{"compound": "tetragonal Ca₂NbSnO₆", "space_group": "No. 87", "system": "under 2.5 GPa pressure", "method": "PBEsol", "average DOS within approximately ±0.2 eV of the Fermi level [states/eV per atom]": 0.650}
{"compound": "rhombohedral InAlO₃", "space_group": "No. 161", "system": "ε_[1-100] = -1%, uniaxial", "method": "PBEsol", "energy relative to the unstrained structure [meV per atom]": 0.981, "applied uniaxial stress (σ > 0 for tension) [GPa]": -2.986}
{"compound": "orthorhombic LiSr₂Mn₃O₆", "space_group": "No. 69", "method": "PBE+U", "E_form [eV/atom]": -2.22}
{"compound": "Sb₄Ga₂Se₆Te₃", "system": "atomically thin sheet, +4% in-plane biaxial strain", "method": "PET-OMat-S+D3(BJ) (machine-learned potential)", "average in-plane stress (tensile positive) [N/m]": 2.084}
{"compound": "hexagonal Sn₂CS", "space_group": "No. 194", "method": "LDA", "remark": "doubtful: it includes the strain energy of another functional's geometry", "E_form [eV/atom]": 0.44}
{"compound": "orthorhombic CoNiCu₂", "space_group": "No. 25", "method": "MACE-MPA-0 (machine-learned potential)", "bulk modulus B_0 [GPa]": 160}
{"compound": "HfS₂", "system": "atomically thin sheet", "method": "PBE", "direction-averaged hole mass m_h (harmonic mean) [m₀]": 0.259}
{"compound": "hexagonal W₂TaReS₈", "space_group": "No. 187", "system": "ε_[11-20] = +2%, uniaxial", "method": "PBE+D3(BJ)", "magnetization M [μB per atom]": 0.05}
{"compound": "cubic PbCaFeNbO₆", "space_group": "No. 216", "method": "PBE", "V/N [Å3/atom]": 12.2}
{"compound": "tetragonal NiSe", "space_group": "No. 131", "method": "r2SCAN", "mean Fermi velocity ⟨v_F⟩ [10⁵ m/s]": 1.589}
{"compound": "monoclinic RbMg₄ScAs₄", "space_group": "No. 10", "system": "(001) in-plane biaxial strain of +2%", "method": "PBEsol", "longest center-to-vertex distance in the Rb coordination polyhedron [Å]": 3.722, "strain perpendicular to the (001) plane [%]": -1.325}
{"compound": "cubic ScN", "measured": "ScN (Fm-3m): highest zone-centre phonon 340.7 cm⁻¹ (film, spectroscopic ellipsometry)", "method": "CHGNet 0.3.0 (machine-learned potential)", "remark": "without LO-TO splitting", "top zone-centre optical mode [cm-1]": 211}
{"compound": "trigonal ordered GaSe₀.₅S₀.₅", "space_group": "No. 164", "method": "r2SCAN+rVV10", "VRH shear modulus G [GPa]": 21.39, "E_VRH [GPa]": 53.07, "elastic modulus C11 [GPa]": 112.9, "elastic modulus C12 [GPa]": 29.75, "elastic modulus C13 [GPa]": 9.93}
{"compound": "anticotunnite Rb₂S", "method": "vdW-DF-C09", "electron effective mass m* [m₀]": 0.28}
{"compound": "monoclinic ordered CsGeBr₁.₅I₁.₅", "space_group": "No. 8", "method": "PBEsol", "theoretical energy band gap [eV]": 0.47}
{"compound": "cubic NiTi₂", "space_group": "No. 225", "measured": "NiTi2 (Fd-3m): formation enthalpy -0.262 eV per atom (give or take 0.018, by solution calorimetry)", "method": "vdW-DF2", "E_form [eV/atom]": 0.02}
{"compound": "monoclinic CO₂", "space_group": "No. 5", "method": "PBEsol", "theoretical energy band gap [eV]": 7.58}
{"compound": "trigonal ordered WS₁.₂₅Se₀.₇₅", "space_group": "No. 156", "system": "(0001) in-plane biaxial strain of -2%", "method": "GFN1-xTB (tight binding)", "remark": "doubtful", "direction-averaged hole mass m_h (harmonic mean) [m₀]": 0.882}
{"compound": "TiNbCo6", "space_group": "P-6m2", "system": "+0.75% shear strain between [0001] and [1-100]", "method": "PBEsol", "magnetization M [μB per atom]": 0.00}
{"compound": "tetragonal Sr₂TiNbO₆", "space_group": "No. 123", "system": "under 2 GPa pressure", "method": "PBE", "volumetric strain [%]": -1.135}
{"compound": "monoclinic ordered Mg₀.₂₅Cd₀.₂₅Zn₀.₅O", "space_group": "No. 8", "system": "ε_[010] = +1.5%, uniaxial", "method": "PW91", "theoretical energy band gap [eV]": 0.96}
{"compound": "orthorhombic TiWO₅", "space_group": "No. 38", "system": "(001) in-plane biaxial strain of -1.2%", "method": "vdW-DF-C09", "theoretical energy band gap [eV]": 0.00}
{"compound": "HfSiC2", "space_group": "P3m1", "method": "GW (G0W0@PBE)", "theoretical energy band gap [eV]": 1.26}
{"compound": "trigonal Ga₅AlP₆", "space_group": "No. 156", "system": "(0001) in-plane biaxial strain of +1%", "method": "PET-OMat-S (machine-learned potential)", "V/N [Å3/atom]": 21.2}
{"compound": "Bi₂Sb₄Te₉", "system": "atomically thin sheet, -1% in-plane biaxial strain", "method": "rSCAN", "electron effective mass m* [m₀]": 0.11}
{"compound": "orthorhombic ZrPtSi", "space_group": "No. 62", "system": "(001) in-plane biaxial strain of +1.5%", "measured": "unstrained ZrPtSi (Pnma): volume 16.17 Å³/atom (295 K, diffraction)", "method": "PBEsol", "V/N [Å3/atom]": 16.4}
{"compound": "C", "system": "atomically thin sheet, +1.6% in-plane biaxial strain", "method": "SCAN", "energy relative to the unstrained structure [meV per atom]": 16.89, "average in-plane stress (tensile positive) [N/m]": 6.431}
{"compound": "trigonal ScBN₂", "space_group": "No. 164", "method": "rev-vdW-DF2", "volumetric mass density [g/cc]": 3.518, "average nearest-neighbor distance ⟨d_NN⟩ [Å]": 1.844, "a [Å]": 2.935, "cell length c [Å]": 10.61, "average nearest-neighbor distance at the 3-coordinate Sc site [Å]": 1.929}
{"compound": "tetragonal NaLaMoO₅", "space_group": "No. 129", "method": "r2SCAN", "theoretical energy band gap [eV]": 3.35}
{"compound": "monoclinic ordered Ga₀.₂₅Al₀.₇₅P₀.₅As₀.₅", "space_group": "No. 6", "method": "PBEsol+SOC", "direction-averaged hole mass m_h (harmonic mean) [m₀]": 0.253}
{"compound": "monoclinic ordered Sc₀.₆₂₅Al₀.₃₇₅N", "space_group": "No. 6", "method": "LDA (VWN)", "remark": "doubtful", "electron effective mass m* [m₀]": 0.30}
{"compound": "orthorhombic HfWO₅", "space_group": "No. 25", "system": "(001) in-plane biaxial strain of +2%", "method": "TPSS", "theoretical energy band gap [eV]": 0.39}